DFT results

When cubic LaTiO3 is calculated with GGA-PBEsol, the density of states within about 0.2 eV of the Fermi energy is 0.387 states/eV per atom.
We ran vdW-DF-C09 on a 2D sheet of niobium platinum sulfide NbPtS4 (+1.2% biaxial strain in its plane) and found that its calculated bandgap is 0.0 eV.
When TiSiC2 (space group P63mc) (+1.5% biaxial strain in the (0001) plane) is calculated with PET-MAD-S 1.6 (machine-learned potential), the V/N is 12 A^3/atom.
We ran GGA-PBE on ZrSnGe2O8 (space group Cmmm) and found that its electron effective mass m* is 0.26 mₑ.
When a 2D sheet of P2Se3 (+2% uniaxial strain in its plane, at right angles to a shortest lattice vector, other dimensions held) is calculated with PET-OMAD-S (machine-learned potential), the ΔE vs. the undeformed cell is 2.485 meV/atom and the 2D uniaxial stress σ (positive in tension) is 0.828 N/m.
When buetschliite (K2CaC2O6) (-3% biaxial strain in the (10-10) plane) is calculated with GGA-PBEsol, the low-frequency dielectric constant is 7.
When intermetallic Au2AgSn (space group Amm2) is calculated with optB86b-vdW, the calculated bandgap is 0.0 eV.
When the lanthanum indium nitride LaIn2N3 (space group P-3m1) (P3m1 order with 33% unlike pairs) is calculated with PET-OMAD-S (machine-learned potential), the energy difference ΔE with respect to the P-3m1 arrangement having 33% dissimilar-atom pairs is 1.896 meV/atom.
When the magnesium zinc indium oxide MgZnIn4O8 (space group F-43m) is calculated with HSE06@PBE, the calculated lowest direct band-gap energy E_dir is 2.976 eV.
When MgCuPCl (space group I-4m2) is calculated with r2SCAN+rVV10, the density of states within about 0.2 eV of the Fermi energy is 0.407 states/eV per atom.
We ran WC on the titanium niobium vanadium nitride TiNbV2N4 (space group P3m1) (-3% biaxial strain in the (0001) plane) and found that its density of states within about 0.2 eV of the Fermi energy is 0.467 states/eV per atom.
We ran vdW-DF2 on the nickel lead antimonide Ni6PbSb (space group P4/mmm) and found that its calculated bandgap is 0.0 eV.
When the tin lead silicide Sn6PbSi3 (space group Cm) (-1.5% uniaxial strain along [100]) is calculated with GGA-PBE, the calculated bandgap is 0.0 eV.
When Li8VO6 (space group R-3) (+1.5% biaxial strain in the (0001) plane) is calculated with GGA-PBEsol, the calculated bandgap is 0.0 eV.
When intermetallic RhPtPb4 (space group Cmme) (+2% uniaxial strain along [100]) is calculated with GGA-PBE (remark: doubtful), the density of states within about 0.4 eV of the Fermi energy is 0.528 states/eV per atom.
We ran GGA-PBEsol on the barium aluminum lead oxide BaAl2PbO6 (space group P4/mmm) (at 1.5 GPa) and found that its density of states within about 0.2 eV of the Fermi energy is 0.518 states/eV per atom.
We ran optB86b-vdW on TiSnS4 (space group P-3m1) and found that its lowest optical phonon frequency at Γ (imaginary shown as negative) is 27.07 cm^-1.
We ran GGA-PBEsol on elpasolite Cs2KInF6 (space group Fm-3m) (+4.5% shear strain between [110] and [001]) and found that its electron effective mass m* is 0.53 mₑ.
When the cadmium zinc sulfide Cd5Zn2S7 (space group R3m) is calculated with LDA, the calculated lowest direct band-gap energy E_dir is 0.969 eV.
When PaIr3 (space group Pm-3m) (+2.4% biaxial strain in the (001) plane) is calculated with PET-MAD-S 1.6 (machine-learned potential) (remark: without LO-TO splitting), the maximum zone-center phonon frequency (no LO-TO splitting) is 155 cm^-1.
We ran r²SCAN on the cobalt selenide CoSe (space group P63/mmc) and found that its V/N is 14 A^3/atom. In experiments on CoSe (P63/mmc), the volume is 15.12 Å³/atom (diffraction).
When the strontium molybdenum chromium oxide Sr2MoCrO6 (space group P4/mmm) is calculated with PET-OMat-S (machine-learned potential) (remark: not the ground state), the C44 is 76.19 GPa, the νH is 0.258, the isotropic aggregate VP is 7.001 km/s, the polycrystalline transverse sound velocity is 4.001 km/s and the θD from the mean sound velocity is 567.6 K.
We ran GGA-PBE on GaAl6NAs6 (space group Imm2) and found that its electron effective mass m* is 0.11 mₑ.
When FeNiTe2 (space group P-3m1) (-3.6% biaxial strain in the (11-20) plane) is calculated with r²SCAN, the density of states within about 0.2 eV of the Fermi energy is 0.786 states/eV per atom and the average Fermi velocity is 3.484 10⁵ m/s.
We ran PET-OMat-S (machine-learned potential) on the barium molybdenum sulfide BaMoS3 (space group P63/mmc) and found that its C44 is 8.71 GPa, its νH is 0.346, its isotropic aggregate VP is 3.900 km/s, its polycrystalline transverse sound velocity is 1.895 km/s and its θD from the mean sound velocity is 221.8 K.
We ran r²SCAN on rhombohedral BiFeO3 and found that its V/N is 12 A^3/atom. Experiment gives it a volume of 12.36 Å³/atom (296 K, diffraction).
When CsCl-type AuMn is calculated with PET-OMat-S (machine-learned potential) (remark: not the ground state), the isotropic shear modulus μ (Hill approximation) is 27.62 GPa, the VRH Young's modulus is 76.15 GPa, the C11 is 112.8 GPa, the C12 is 100.0 GPa, the C44 is 64.77 GPa and the νH is 0.378.
We ran GGA-PBE on Ba3ZrSn2O9 (space group P-3m1) and found that its calculated bandgap is 2.8 eV.
When the indium scandium oxide InScO3 (space group C2/m) (on the lattice of InGaO3) is calculated with GGA-PBEsol, the calculated lowest direct band-gap energy E_dir is 3.402 eV.
We ran r²SCAN on HgBiO2 (space group R-3m) (remark: doubtful: it includes the strain energy of another functional's geometry) and found that its formation energy per atom is -0.6 eV atom⁻¹.
We ran GGA-PBEsol on Cu3AsS4 (space group Pmn21) (-0.75% biaxial strain in the (001) plane) and found that its longest Cu–neighbour distance in the first coordination sphere is 2.270 angstrom and its εzz (z normal to the (001) plane) is 0.457 %.
We ran GGA-PBE on the lead zirconium titanium oxide Pb2ZrTiO6 (space group Amm2) (-1% uniaxial strain along [010]) and found that its V/N is 14 A^3/atom.